In2ScSn (P4/mmm), spin-unpolarized | r2SCAN | average volume per atom 23.2 Å3/atom
F4NiZn (Cmmm) | r2SCAN+U | average volume per atom 11.3 Å3/atom
BePt (Pm-3m) | r2SCAN | average volume per atom 11.3 Å3/atom
CaIrSn2 (Cmcm) | PBE | average volume per atom 22.8 Å3/atom
LiNiSn (P4/nmm) | r2SCAN | average volume per atom 17.9 Å3/atom
LaMnOY2 (P4/mmm) | r2SCAN | average volume per atom 23.1 Å3/atom
PbS2O7 (C2/c) | PBE | average volume per atom 17.7 Å3/atom
AsPtSc (P63mc) | r2SCAN | average volume per atom 17.8 Å3/atom
Ta2Te (P4/nmm) | PBE | average volume per atom 22.7 Å3/atom
B12ClH12K3 (R-3m) | r2SCAN | average volume per atom 11.1 Å3/atom
CrKMnTe2 (P42/mmc) | r2SCAN+rVV10 | average volume per atom 28.1 Å3/atom
Cs7Co2Cl6F5 (P4/mmm) | r2SCAN | average volume per atom 27.8 Å3/atom
BiBrI5V (P1) | r2SCAN+rVV10 | average volume per atom 38.0 Å3/atom
FePS4 (I222) | r2SCAN+rVV10 | average volume per atom 23.9 Å3/atom
Be3BN3 (P63) | r2SCAN | average volume per atom 7.1 Å3/atom
IrTa (Pm-3m) | PBE | average volume per atom 16.6 Å3/atom [experimental value: IrTa (Pmma): volume = 15.47 Å³/atom (diffraction)]
F6NiTl2 (Fm-3m) | r2SCAN | average volume per atom 16.7 Å3/atom
BaFe2MnO6 (C2/m) | PBE | average volume per atom 14.3 Å3/atom
Sr2TiO4 (P21/m) | r2SCAN | average volume per atom 16.6 Å3/atom [experimental value: Sr2TiO4 (I4/mmm): volume = 13.58 Å³/atom (diffraction)]
BiCa2IrO6 (R-3) | r2SCAN | average volume per atom 13.5 Å3/atom
Au2Ga3Sn (Pn-3m) | r2SCAN | average volume per atom 20.7 Å3/atom
CrF3In (P3121) | r2SCAN+U+rVV10 | average volume per atom 15.0 Å3/atom
Pd3S (Cmcm) | r2SCAN | average volume per atom 15.8 Å3/atom
IRb (P63/mmc) | rev-vdW-DF2 | average volume per atom 61.5 Å3/atom [experimental value: IRb (Fm-3m): volume = 49.47 Å³/atom (diffraction)]